Simulation summary

Fe5Zn (Cmmm)
functional: GGA-PBEsol
cell volume per atom: 11.3 A^3/atom

CaCdMo2O8 (I-4, #82)
functional: SCAN
remark: doubtful: it includes the strain energy of another functional's geometry
E_form: -2.40 eV/atom

triclinic NbS3, +3% shear strain between [100] and [010]
functional: MVS
calculated E_gap: 0.55 eV
experiment: unstrained NbS3 (P-1): band gap = 1.0 eV (photoconduction edge)

MgSe2 (Pa-3), on the lattice of MgTe2
functional: GGA-PBEsol
remark: doubtful
hole eff. mass (directional harmonic avg.): 0.892 m0

KMgCuO2 (P2/c, #13)
functional: HSE
calculated direct band gap: 2.845 eV

Sc2Se3 (Fddd, #70)
functional: GGA-PBEsol
hole eff. mass (directional harmonic avg.): 0.292 m0

LaMnAl6 (P4/mmm, #123), no spin
functional: r²SCAN+rVV10
D(E) averaged from about 0.4 eV below to about 0.4 eV above E_F: 0.746 states/eV per atom

VNiGe (P-62m, #189)
functional: SevenNet-l3i5 (machine-learned potential)
lowest optical phonon frequency at Γ (imaginary shown as negative): 75.87 cm^-1

GeBi2Se4, free-standing 2D crystal
functional: HSE12s
remark: doubtful
valence band maximum below the vacuum level: 5.14 eV

BaSrHfS4 (Cmmm, #65), +0.5% biaxial strain in the (001) plane
functional: M08-HX
calculated E_gap: 3.97 eV

Ba2HfGeO6 (P4/mmm)
functional: GGA-PBEsol
lowest photon energy hν with α ≥ 10 μm⁻¹: 4.239 eV
reflectance at 589 nm: 15.48 %
optical constant n at 589 nm: 2.297
optical constant k at λ = 589 nm: 0.000
optical constant n at 193 nm: 2.270
optical constant k at λ = 193 nm: 1.208

Zr2FeZn3 (P63/mmc, #194)
functional: MACE-MPA-0 (machine-learned potential)
E_form: -0.22 eV/atom

C18H10Cl2O2S2 (P-1), at 1 GPa
functional: evGW0@PBEsol
calculated direct band gap: 2.927 eV
experiment: C18H10Cl2O2S2 (P-1) at ambient pressure: optical gap = 2.08 eV (295 K, optical spectroscopy)

Mg2Ir2Ga3 (C2/m), -2.4% biaxial strain in the (001) plane
functional: GGA-PBEsol
remark: doubtful
ΔE vs. the undeformed cell: 9.040 meV/atom

Ag8Fe (I4/mmm)
functional: r²SCAN
remark: not the ground state; doubtful: the run may have ended in a false, metastable or unconverged electronic or spin state; without LO-TO splitting
top zone-centre optical mode: 159 cm^-1

YSH (P-6m2)
functional: LDA
calculated direct band gap: 1.917 eV

Y2AuCd (Fm-3m, #225)
functional: SCAN+rVV10
E_form: -0.79 eV/atom

BeZn4Te5 (I-4)
functional: r²SCAN
calculated direct band gap: 2.219 eV

LaZn3O4 (Pm-3n, #223)
functional: r²SCAN
D(E) averaged from about 0.4 eV below to about 0.4 eV above E_F: 0.171 states/eV per atom

CaVCrB6 (Imm2, #44), -1.6% biaxial strain in the (001) plane
functional: HSE
cell volume per atom: 9.0 A^3/atom

Sc2Cu (I4/mmm, #139)
functional: PET-OMat-S (machine-learned potential)
lowest optical phonon frequency at Γ (imaginary shown as negative): 144.1 cm^-1

Ba2GeS3 (C2/c)
functional: rSCAN
calculated direct band gap: 2.585 eV

CS14 (R-3m, #166), at 2 GPa
functional: HSE06+D3
unit-cell edge length a: 10.44 Å
c-axis lattice parameter: 11.11 Å
density ρ: 2.192 g/cc
nearest-neighbor distance averaged over all atoms: 1.933 Å
min. C–1NN distance: 1.541 Å
d_max from C to its first coordination shell: 1.541 Å
experiment: CS14 (R-3m) at ambient pressure: a = 10.668, c = 11.551 Å (diffraction)

Zn7S3Se4 (Imm2, #44), +0.5% biaxial strain in the (001) plane
functional: MACE-MPA-0+D3(BJ) (machine-learned potential)
ΔE vs. the undeformed cell: 0.234 meV/atom
mean biaxial stress (tension positive): 0.345 GPa